{"formula": "rhombohedral SrAgBi", "sg": "R-3m", "xc": "BLYP", "DOS near E_F (about ±0.2 eV) [states/eV per atom]": 0.186}
{"formula": "SiBiTe3", "sg": "P-31m", "xc": "r²SCAN+D3(BJ)", "K_0 [GPa]": 23}
{"formula": "Y5Sc3As2P6", "sg": "R-3m", "xc": "HSE06", "computed bandgap energy [eV]": 0.00}
{"formula": "(100)-oriented tetragonal Ag2Al surface", "sg": "P4/nmm", "case": "8.6 Å thick film", "xc": "WC", "workfunction [eV]": 4.23}
{"formula": "(100)-oriented tetragonal YRh2As2 surface", "sg": "P4/nmm", "case": "8.3 Å thick film", "xc": "LDA", "remark": "doubtful: it includes the strain energy of another functional's geometry", "γ_surf [J/m²]": 1.32}
{"formula": "cubic AlP", "xc": "GFN1-xTB (tight binding)", "mean atomic volume [A^3/atom]": 21.5}
{"formula": "(010)-oriented monoclinic Ti2IrSi2 surface", "sg": "C2/m", "case": "5.8 Å thick film", "xc": "PET-OMAD-S (machine-learned potential)", "γ_surf [J/m²]": 2.37}
{"formula": "B19′ TiPd", "xc": "EAM (force field)", "remark": "doubtful", "mean atomic volume [A^3/atom]": 16.6, "experiment": "TiPd (Pm-3m): volume 16.08 Å³/atom (diffraction)"}